First-principles data

Formula	Space group	System	Functional	Remark	Result	expt.
RbHgInBr6	P312	-	rVV10	doubtful: it includes the strain energy of another functional's geometry	enthalpy of formation -1.13 eV atom⁻¹	-
SrLaO$_{4}$	Cm	-	HSE06	-	average volume per atom 16.7 A^3/atom	-
CdB$_{2}$O$_{4}$	Cccm	-	r2SCAN	without LO-TO splitting	highest phonon wavenumber at q = 0 (without LO–TO splitting) 1236 cm⁻¹	-
Ta3W3Li4	Amm2	-	MACE-MPA-0 (machine-learned potential)	doubtful: it relaxed to a cell whose proportions differ from the given one's by over 8%	highest phonon frequency at q = 0 for the cell used in the calculation 357.6 cm⁻¹	-
In$_{2}$AlP$_{2}$As	P$\bar{3}$m1	-	PET-MAD-S 1.6 (machine-learned potential)	-	lowest optical-branch frequency at the BZ center (negative for an imaginary mode) 80.60 cm⁻¹	-
delta′-NbN	P6$_{3}$/mmc	5 GPa	r2SCAN	-	bulk elastic modulus 356 GPa	NbN (hexagonal epsilon-NbN, P63/mmc) at ambient pressure: bulk modulus = 360 GPa (powder, synchrotron XRD in diamond-anvil cell)
IrGe$_{2}$	Pnnm	-	LDA	-	D(E) averaged from about 0.2 eV below to about 0.2 eV above E$_{F}$ 0.388 states/eV per atom	-
CsScTe$_{2}$	P6$_{3}$/mmc	-	PBEsol	-	CBM effective mass 0.53 m₀	-
In3AlP2Sb2	P3m1	-	PBEsol	-	lowest optical-branch frequency at the BZ center (negative for an imaginary mode) 30.27 cm⁻¹	-
SrAgSCl	P4/nmm	uniaxial strain ∥ [001]: -1.2%	r2SCAN	-	elastic strain energy 0.408 meV atom⁻¹; uniaxial stress (tension positive) -0.465 GPa	-
NbPd2	Immm	at 2 GPa	PBEsol	-	average volume per atom 15.1 A^3/atom	-
α-Bi$_{2}$O$_{3}$	P2$_{1}$/c	+0.8% equibiaxial strain in (001)	r2SCAN	-	lowest optical-branch frequency at the BZ center (negative for an imaginary mode) 36.44 cm⁻¹; orientationally averaged electronic relative permittivity ε$_{r}$,∞ 5.846; directionally averaged long-wavelength refractive index 2.418	unstrained Bi2O3 (α (bismite), P21/c): refractive index = 2.42 (at 589 nm)
ordered Sr$_{0.5}$Ca$_{0.5}$IrFeSn$_{2}$	C222	-	HSE06	not the ground state	D(E) averaged from about 0.2 eV below to about 0.2 eV above E$_{F}$ 0.305 states/eV per atom; spin polarisation near the Fermi level 41.99 %; largest atomic spin magnetic moment 3.361 μB	-
Ca2AuO2Br	R-3m	-	r2SCAN	-	computed E$_{g}$ (direct) 3.253 eV	-
CaCu$_{2}$Se$_{2}$	P$\bar{3}$m1	-	MACE-MPA-0 (machine-learned potential)	without LO-TO splitting	highest phonon wavenumber at q = 0 (without LO–TO splitting) 190 cm⁻¹	-
Sr$_{2}$HgGe	Fm$\bar{3}$m	-	LDA	-	lowest optical-branch frequency at the BZ center (negative for an imaginary mode) 60.36 cm⁻¹	-
ordered Na$_{0.5}$Li$_{1.5}$BF$_{5}$	C2/m	+1% equibiaxial strain in (001)	PBEsol	-	average volume per atom 11.1 A^3/atom	-
Cs$_{2}$ZrCl$_{6}$	P$\bar{3}$m1	uniaxial strain ∥ [1$\bar{1}$00]: +1.5%	HSE06	-	a-axis length 7.491 Å; c-axis lattice parameter 6.217 Å; ρ 3.163 g/cm^3; mean nearest-neighbour distance 2.745 Å; shortest bond length from Zr to its first coordination sphere 2.471 Å; distance from zirconium to the furthest atom in its first coordination sphere 2.475 Å	unstrained Cs2ZrCl6 (cubic, Fm-3m): density = 3.33 g/cm³
Cu2PbGe3As6	P1	-	optB86b-vdW	-	computed electronic band gap 0.00 eV	-
ZrCu$_{2}$Ga	Fm$\bar{3}$m	uniaxial strain ∥ [111]: -2.25%	SevenNet-0 (machine-learned potential)	-	lowest optical-branch frequency at the BZ center (negative for an imaginary mode) 108.1 cm⁻¹	-
Al$_{3}$NPAs	P3m1	+0.5% equibiaxial strain in (11$\bar{2}$0)	PBEsol	-	computed electronic band gap 0.00 eV	-
Sc$_{3}$Ru$_{2}$Cu	P4/mmm	-	r2SCAN	-	average volume per atom 16.5 A^3/atom	-
LiGeP	R3m	-	PBEsol	-	CBM effective mass 0.26 m₀	-
V$_{2}$Zn$_{2}$C	R$\bar{3}$m	-	PBEsol	-	electron-phonon resistivity at 300 K 46.1 μΩ-cm	-
W$_{2}$SnSe$_{5}$Te	Cm	-	optB88-vdW	-	enthalpy of formation -0.22 eV atom⁻¹	-
ScAs$_{3}$Se$_{6}$	R3m	in the unit cell of ScSb$_{3}$Se$_{6}$	rVV10	-	lowest optical-branch frequency at the BZ center (negative for an imaginary mode) -82.83 cm⁻¹	-
Au$_{2}$CuSbSe$_{4}$	I$\bar{4}$2m	2 GPa	HSE06	-	D(E) averaged from about 0.2 eV below to about 0.2 eV above E$_{F}$ 0.045 states/eV per atom	-
Ni2Co3	R-3m	-	MACE-MPA-0 (machine-learned potential)	-	average volume per atom 10.9 A^3/atom	-
BeZnSe$_{2}$	P$\bar{4}$m2	uniaxial strain ∥ [001]: -2%	mBJ	-	computed E$_{g}$ (direct) 3.608 eV	-
VRu$_{3}$O$_{8}$	Immm	-	HSE06	-	D(E) averaged from about 0.4 eV below to about 0.4 eV above E$_{F}$ 0.235 states/eV per atom	-
ZrRuCoAl	F$\bar{4}$3m	-	vdW-DF2	-	D(E) averaged from about 0.2 eV below to about 0.2 eV above E$_{F}$ 0.167 states/eV per atom; mean carrier speed at the Fermi energy 3.206 10⁵ m/s	-
La$_{2}$PtSi$_{3}$	Imm2	-	r2SCAN	-	average volume per atom 21.9 A^3/atom	-